| compound | symmetry | system | experiment | method | result |
|---|---|---|---|---|---|
| ScAlO3 | R3 | R3 order with 50% unlike pairs | - | GGA-PBE | energy relative to the R3c order 29.04 meV/atom |
| tetragonal LaNiSi | I41md | -4.5% equibiaxial strain in (001) | unstrained LaNiSi (I41md): a = 4.178, c = 14.066 Å (powder XRD) | r²SCAN | lattice constant a 4.000 Å; lattice constant c 14.63 Å; density 6.406 g/cm³; mean distance to the nearest neighbour 2.590 Å; shortest distance from Si to its first shell of neighbours 2.354 Å; longest distance from Si to its first shell of neighbours 2.416 Å |
| zinc-blende GaN | - | at a pressure of 1.5 GPa | GaN (zincblende, F-43m) at ambient pressure: band gap 3.3 eV (0 K, direct) | HSE06@PBE | calculated band gap 2.81 eV |
| orthorhombic ZnHgSTe | Pmm2 | +1.5% shear deformation between [100] and [001] | - | DFT-LDA | energy relative to the unstrained cell 0.529 meV/atom; shear stress 0.447 GPa |
| trigonal CdHgZnS3 | P3m1 | - | - | GGA-PBE | mean electron mass 0.07 m_e |
| tetragonal InBAs2 | P-4m2 | - | - | PBEsol+D3(BJ) | density of states within about 0.2 eV of the Fermi level 0.044 states/eV per atom |
| monoclinic In3Ga3As5Sb | Pm | - | - | SevenNet-0 (machine-learned potential) | shear modulus (Hill average) 19.01 GPa; Young's modulus (Hill average) 50.01 GPa; Poisson's ratio (Hill average) 0.316; Vickers hardness (empirical estimate) 2.870 GPa; longitudinal speed of sound in a polycrystal 3.666 km/s; transverse speed of sound in a polycrystal 1.903 km/s |
| rhombohedral ordered In0.75Ga0.25As | R3m | -0.8% equibiaxial strain in (0001) | - | r²SCAN | lowest optical phonon at the zone centre (negative if imaginary) 37.44 cm⁻¹ |
| orthorhombic Mo5B6 | Cmmm | - | - | PW91 | calculated band gap 0.00 eV |
| LiCrRhO4 | Imma | - | - | r²SCAN | net moment 0.29 μB/atom |
| hexagonal Li3Bi | P63/mmc | -0.8% strain applied along the [0001] axis | - | GGA-PBE | hole mass (harmonic mean over directions) 0.236 m_e; energy relative to the unstrained cell 0.386 meV/atom; uniaxial stress, positive in tension -0.537 GPa |
| monoclinic Ge3TiO8 | P2/m | - | - | GGA-PBEsol | density 5.632 g/cm³; mean distance to the nearest neighbour 1.899 Å; lattice constant a 4.480 Å; lattice constant b 2.891 Å; lattice constant c 8.963 Å; β of the conventional cell 90.08 ° |